Within r²SCAN+U, K$_2$Ni$_3$F$_8$ (#166) is found to have a theoretical direct gap E$_g$^dir of 4.79 eV.

Within r²SCAN, AgSbTe (#12) is found to have a shear modulus μ of 13 GPa and a Young's modulus of elasticity of 33 GPa.

Within HSE, Ga$_2$AlN$_3$ (#44) is found to have a theoretical direct gap E$_g$^dir of 3.77 eV and a theoretical SOC-corrected band gap of 3.76 eV. In experiments on Ga2AlN3 (alloy, P63mc), the band gap is 4.09 eV (film, photoluminescence peak).

Within r²SCAN, La3CdO (Pm-3m) is found to have a shear modulus μ of 36 GPa and a Young's modulus of elasticity of 91 GPa.

Mn$_3$WO$_6$ (#148) was studied in harmonic phonons in HSE06 (as a correction to r²SCAN's, with PBEsol+U's Born charges), where its first moment of the normalized HSE06 phonon DOS equals 322 cm^-1, its ZPE (HSE06) equals 59.8 meV per atom, its lowest phonon frequency at cell-doubling wavevectors (HSE06, negative if imaginary) equals 31 cm^-1, its HSE06 maximum phonon frequency ω$_{max}$ equals 832 cm^-1, its HSE06 rms displacement of O along one axis at 0 K equals 0.0591 Å and its HSE06-calculated mean force constant of the oxygen sublattice equals 200 N/m.

CdBeS$_2$ (#33) was studied in r²SCAN, where its shear modulus μ equals 35 GPa and its Young's modulus of elasticity equals 90 GPa.

Li$_2$WO$_4$ (#227) (temperature: 600, bands: hse06, carriers: electrons, doping: 19) was studied in AMSET without the carriers' screening of phonons (r²SCAN's bands fitted to HSE06's, with spin-orbit coupling), where its AMSET-calculated electron mobility μ$_e$ at 600 K equals 1 cm²/Vs, its AMSET electron mobility along the second-best axis at 600 K equals 1 cm²/Vs, its relative contribution of polar optical phonons to electron scattering in the pure crystal at 600 K equals 97 %, its polar optical phonon scattering rate of electrons in the pure crystal at 600 K equals 514.6 per ps, its AMSET-calculated mobility at 600 K for an electron concentration of 10¹⁹ cm⁻³ equals 1 cm²/Vs and its electrical conductivity at an electron concentration of 10¹⁹ cm⁻³ and 600 K (AMSET) equals 1 S/cm.

Rh$_3$CuAl$_2$ (#123) was studied in r²SCAN, where its frequency of the highest optical mode at q = 0 neglecting LO–TO splitting equals 375 cm^-1, its minimum optical vibrational frequency equals 117 cm^-1 and its RMS phonon frequency equals 220.2 cm^-1.

Within HSE, MnSe (#186) is found to have a theoretical direct gap E$_g$^dir of 3.33 eV and a theoretical SOC-corrected band gap of 3.27 eV. Measurements on MnSe (P63mc) find a band gap of 3.5 eV (nanostructure, optical gap).

Within r²SCAN+rVV10, AgMgGaSe$_3$ (#8) is found to have a min ω$_{opt}$(Γ) of 32 cm^-1 and a highest zone-centre phonon wavenumber with the longitudinal-optical (LO) correction of 333 cm^-1.

Within Meep, on r²SCAN, Heusler Rh$_2$MnAl is found to have an extinction ratio of the wire grid at 193 nm of 14.7 dB and a wire-grid polarizer transmittance at 193 nm of 26 %.

ZrTiC (#12) was studied in r²SCAN, where its mass per unit volume equals 5.48 g cm⁻³, its energy relative to competing phases equals 49 meV per atom, its atomisation energy per atom equals 6.69 eV/atom and its total density of states (TDOS) at E$_F$ equals 0.65 per eV per atom.

Hf$_3$Si$_2$ (#127) was studied in linear response in r²SCAN, where its EPC constant λ equals 0.40.

Within Boltzmann equation in r²SCAN, ZrVF$_6$ (#225) is found to have a coherence fraction κ$_C$/(κ$_P$ + κ$_C$) at 300 K from r2SCAN BTE calculations of 14.00 % and a mean fractional phonon linewidth at T = 300 K from r²SCAN Boltzmann transport calculations of 6.00 %.

ZrMoO5 (C2/c) was studied in r²SCANh, where its magnetic moment equals 0.00 μ_B/atom.

Within r²SCAN, Sr$_3$Ge$_2$Sb$_4$ (#14) is found to have an ion-clamped dielectric constant of 11.86.